First-principles data

Formula	Symmetry	Case	Theory	Remark	Volume [Å³/atom]	experimental value
SrMg₂Hg₆	Immm, #71	(001) in-plane biaxial strain of +3.6%	PET-OMAD-S (machine-learned potential)	doubtful: it relaxed to a cell whose proportions differ from the given one's by over 8%	24.5	-
BiY₂FeO₆	R3, #146	-	DFT-HSE06	not the ground state	13.9	-
Au₂AlGaO₄	R-3m, #166	-	DFT-PBEsol	-	11.5	-
HfZrSnS6	R-3	-	r²SCAN+rVV10	-	22.9	-
Ca₂SnPbAsP	P4mm, #99	(001) in-plane biaxial strain of +1%	DFT-HSE06	-	27.8	-
Ru₇Al₃	C2/m, #12	P = 8 GPa	DFT-PBEsol	-	13.1	-
Ca4CdSn2	R-3m	at 6 GPa	DFT-PBEsol	-	26.4	-
Pb3Zn2SeTe4	R3m	-	PET-OMat-S (machine-learned potential)	-	31.4	-
ScHfP2	P4/mmm	-	DFT-r2SCAN	-	18.1	-
cubic SrFeO₃	-	(001) in-plane biaxial strain of +1%	DFT-PBEsol	-	11.1	-
Nb6Cr5Ni	Immm	-	DFT-PBEsol	-	14.3	-
Rb2MnF4	I4/mmm	-	DFT-PBEsol	-	17.7	-
Cu₂CdHfSe₄	I-42m, #121	uniaxially strained by +1% along [001]	DFT-PBEsol	-	23.7	-
InAl₃NAs₃	Pmm2, #25	-	DFT-r2SCAN	-	20.0	-
IrRu₅	Cmmm, #65	-	PET-OMAD-S (machine-learned potential)	-	13.5	-
Fe5Ga2Si	I4/mmm	-1.5% biaxial strain in the (001) plane	DFT-PBEsol	-	10.8	-
Zn₆S₃Se₂Te	R3m, #160	-	DFT-PBEsol	-	21.7	-
Ti2WB2	P4/mbm	-	DFT-HSE06	-	11.4	-
ZrTa₂Fe₃	P4/mmm, #123	FM	DFT-r2SCAN	-	15.0	-
MnAu₄CuGa₂	P4/mmm, #123	-	PET-OMat-S (machine-learned potential)	not the ground state	16.3	-
NaMg5	P6/mmm	-	vdW-DF3-opt2	-	26.8	-
Sc₃CuGa₃Ge₂	P-62m, #189	-	DFT-PBEsol	-	16.8	-
alpha-CF₄	C2/c, #15	P = 1 GPa	DFT (LDA)	-	9.5	CF4 (C2/c) at ambient pressure: volume 13.32 Å³/atom (diffraction)
Cd2LaPt	Cmcm	-	PET-MAD-S 1.6 (machine-learned potential)	-	23.2	-